[PBE] AlAs3Ba3 (Cmce, #64): unit-cell edge length a = 20.10 angstrom, unit cell dimension b = 6.940 angstrom, c = 13.44 angstrom, density ρ = 4.704 g/cc, average nearest-neighbor distance = 2.882 angstrom, shortest bond length from As to its first coordination sphere = 2.535 angstrom; vs observed: a = 19.854, b = 6.864, c = 13.285 Å (200 K, diffraction, on the paper's own axes), density 4.87 g/cm³ (orthorhombic, 200 K, from X-ray cell)
[vdW-DF-cx] Ag2Cu3InSn2 (Pm), +2% biaxial strain in the (100) plane: electronic DOS in a window of about ±0.2 eV centered on the Fermi energy = 0.327 states/eV per atom
[LDA] Fe5NiTe6 (P-3m1, #164) (remark: doubtful: it relaxed to a cell whose proportions differ from the given one's by over 8%): ΔH_f = -0.1 eV atom⁻¹
[WC] Sc2SeTe2, two-dimensional crystal: CBM effective mass = 0.51 mₑ
[PBE0@PBE] thortveitite-type In2Ge2O7 (C2/m): calculated band-gap energy = 4.2 eV; vs observed: band gap 4.43 eV
[PET-OMat-S (machine-learned potential)] TiSi2C3 (I-4m2), -2% biaxial strain in the (001) plane: E(ε) − E(0) = 9.574 meV atom⁻¹, mean in-plane normal stress in the tension-positive convention = -6.921 GPa
[rVV10] S3Zr (P2_1/m, #11), (001) plane strained biaxially by -2%: average volume per atom = 21 A^3/atom
[WC] Co2PtSi6 (P-3m1): electronic DOS in a window of about ±0.2 eV centered on the Fermi energy = 0.240 states/eV per atom
[GFN1-xTB (tight binding)] NbS4W (P-6m2, #187), (0001) plane strained biaxially by +2%: electronic DOS in a window of about ±0.2 eV centered on the Fermi energy = 0.781 states/eV per atom, E(ε) − E(0) = 8.039 meV atom⁻¹, mean in-plane normal stress in the tension-positive convention = 3.546 GPa
[PBE] HfO8Zr3 (Amm2, #38), +2.25% [010] uniaxial strain, lateral dimensions fixed: average nearest-neighbor distance = 2.082 angstrom, shortest bond length from Hf to its first coordination sphere = 2.070 angstrom, longest Hf–neighbour distance in the first coordination sphere = 2.093 angstrom
[PBE+D3(BJ)-ATM] zincblende GaN (F-43m, #216), (001) plane strained biaxially by +2.4%: calculated band-gap energy = 1.4 eV; vs observed: unstrained GaN (zinc blende, F-43m): band gap 3.28 eV (direct)
[RPBE] Cu2InGaO4 (P-3m1): Voigt–Reuss–Hill shear modulus = 36.31 GPa, Hill-averaged Young's modulus = 98.66 GPa, c11 = 156.7 GPa, c12 = 70.33 GPa, c13 = 79.46 GPa
[LDA] hcp Y (remark: without LO-TO splitting): maximum zone-center phonon frequency (no LO-TO splitting) = 152 cm^-1
[SCAN] AlMoN2 (P-3m1, #164) (remark: doubtful: it includes the strain energy of another functional's geometry): ΔH_f = -0.8 eV atom⁻¹
[r2SCAN+D3(BJ)] S3Se5Zr4 (Cm, #8), lattice fixed to that of Mo4Se5S3: electronic DOS in a window of about ±0.4 eV centered on the Fermi energy = 0.364 states/eV per atom
[PBE] GeO8Si3 (C2/m, #12), (100) plane strained biaxially by +1.5%: average volume per atom = 9 A^3/atom